First-principles data

According to MS0, SnSSe [Pm] (remark: doubtful: it includes the strain energy of another functional's geometry) has a total energy with respect to the Pmn21-ordered phase of 4.132 meV atom⁻¹. According to SevenNet-0 (machine-learned potential), SnBi4S7 [Cm] (-4.5% uniaxial strain along [100]) has a strain energy of 4.198 meV atom⁻¹ and a σ_uniaxial (tensile > 0) of -1.078 GPa. According to DFT (LDA), Cd2Hg3S2Te3 [Imm2] (at 6 GPa) has a DOS within ~0.2 eV of E_F of 0.346 states/eV per atom. According to SevenNet-0 (machine-learned potential), Ag₂CdZn₃Ga₂S₈ [P1] (+3% uniaxial strain along [010], other dimensions held) has a strain energy of 5.189 meV atom⁻¹ and a σ_uniaxial (tensile > 0) of 2.482 GPa. At the DFT (r2SCAN) level, CeLaCd₃Pb₃ [P4̄m2] (+1.2% biaxial strain in the (100) plane) shows a lattice parameter c of 9.684 angstrom, a density of 9.349 g/cc, an average nearest-neighbour interatomic distance of 3.347 angstrom, a smallest first-neighbour distance of lead of 3.334 angstrom, a largest Pb–ligand distance in the first coordination shell of 3.474 angstrom and an out-of-plane strain ε_⊥ for the (100) orientation of -1.192 %. At the DFT (PBEsol) level, Sc₆As₄SeS [C2] shows a DOS within ~0.4 eV of E_F of 0.324 states/eV per atom. At the MS-PBEl level, SrCa₃Cu₄ [P3m1] shows an E_f of -0.1 eV atom⁻¹. According to evGW0@r2SCAN, ScNbO4 [Cmmm] (+1.6% uniaxial strain along [100], other dimensions held) has a theoretical band gap of 3.8 eV. In the lab, unstrained ScNbO4 (monoclinic wolframite-type, P2/c) shows a band gap of 4.8 eV (powder, UV-vis diffuse reflectance). According to DD-RSH-CAM, CsSr₂BiO₅ [Immm] has a theoretical band gap of 4.2 eV. According to PET-OMat-S (machine-learned potential), WPd₇Pt [Imm2] has an E_f of -0.2 eV atom⁻¹. At the DFT (PBEsol) level, LuMgSn₂ [P4/nmm] (remark: without LO-TO splitting) shows a maximum zone-center phonon frequency (no LO-TO splitting) of 270 cm^-1. At the DFT (PBEsol) level, HfZr₂CrN₄ [C2] shows a DOS within ~0.4 eV of E_F of 0.386 states/eV per atom, a near-E_F spin polarization of 10.19 % and a largest local spin magnetic moment μ_spin of 2.278 Bohr magnetons. According to DFT (r2SCAN), BaLaTi₂N₅ [P4/mmm] (+0.5% uniaxial strain along [001]) has a mean atomic volume of 14 Å3/atom. According to DFT (LDA), Sc₂TiInO₆ [R3] (remark: doubtful: it includes the strain energy of another functional's geometry) has an E_f of -3.2 eV atom⁻¹. According to TASK, Rb₃K₂LiP₂ [R3̄m] has an electron effective mass m* of 0.32 m0. According to hybrid DFT (HSE06), Ba₂SrCaSe₃S [P1] has a mean atomic volume of 32 Å3/atom. At the DFT (r2SCAN) level, CaAu₄Bi₂ [R3̄m] shows an E_f of -0.2 eV atom⁻¹. According to hybrid DFT (HSE06), La₂Au₆Zn [P3̄m1] has a bulk modulus K of 90 GPa. According to DFT (r2SCAN), Ba₃Ca₃CdAu₄ [Cm] has a theoretical band gap of 0.0 eV. At the DFT (PBEsol) level, Nb3Pt2 [I4/mmm] shows a DOS within ~0.2 eV of E_F of 0.797 states/eV per atom, an isotropic shear modulus μ (Hill approximation) of 69.52 GPa, a Young's modulus E in the Hill approximation of 188.8 GPa, an elastic modulus C11 of 275.5 GPa, an elastic modulus C12 of 217.5 GPa and an elastic modulus C13 of 164.9 GPa. At the DFT (PBEsol) level, Pd₄AgAuSn₂ [P4/nmm] shows a DOS within ~0.4 eV of E_F of 0.403 states/eV per atom. At the DFT (LDA) level, Sc₂Se₂Te [Immm] (+1% biaxial strain in the (001) plane, other dimensions held) shows a hole effective mass (harmonic mean over directions) of 0.205 m0, a strain energy of 2.178 meV atom⁻¹ and a mean in-plane stress σ_∥ (positive = tensile) of 1.450 GPa. At the HSEsol level, FeCo₂Ni₉ [P4/mmm] (at 8 GPa) shows a theoretical band gap of 0.0 eV. At the DFT (PBEsol) level, Sn₈Si₇C [R3m] (at 4 GPa) shows a mean atomic volume of 24 Å3/atom. At the GAM level, HgGaSe2 [I4/mcm] (at 2 GPa) shows a theoretical band gap of 0.0 eV. According to DFT (PBEsol), Ca2ZrSnO6 [Pm] has an electron effective mass m* of 0.36 m0. At the SOGGA level, TiAu₂ [I4/mmm] (-0.75% biaxial strain in the (110) plane) shows a DOS within ~0.2 eV of E_F of 0.614 states/eV per atom, an average Fermi velocity of 1.935 10⁵ m/s, a near-E_F spin polarization of 24.84 %, a largest local spin magnetic moment μ_spin of 0.190 Bohr magnetons, a strain energy of 2.552 meV atom⁻¹ and a mean in-plane stress σ_∥ (positive = tensile) of -3.211 GPa. According to DFT (r2SCAN), Ta3Nb4Fe [P4/mmm] (spins alternating (001) planes) has a DOS within ~0.4 eV of E_F of 1.054 states/eV per atom and a largest local spin magnetic moment μ_spin of 1.881 Bohr magnetons. At the DFT (r2SCAN) level, Nb₂TiMo [P4/mmm] (+0.5% uniaxial strain along [001]) shows a DOS within ~0.2 eV of E_F of 1.264 states/eV per atom, an average Fermi velocity of 3.993 10⁵ m/s, a strain energy of -0.013 meV atom⁻¹ and a σ_uniaxial (tensile > 0) of 0.809 GPa. According to rev-vdW-DF2+U, C₁₂H₁₆NiO₂Se₈ [P1̄] (remark: doubtful: the gap is so narrow that the bands may be crossed or inverted) has a theoretical lowest direct band-gap energy E_dir of 0.163 eV. At the DD-r2SCANH level, CHI₃ [P6₃] (at 3 GPa) shows a theoretical band gap of 3.2 eV. According to DFT (PBEsol), Ba₃Si₂Ge₂ [Immm] has a theoretical band gap of 0.0 eV.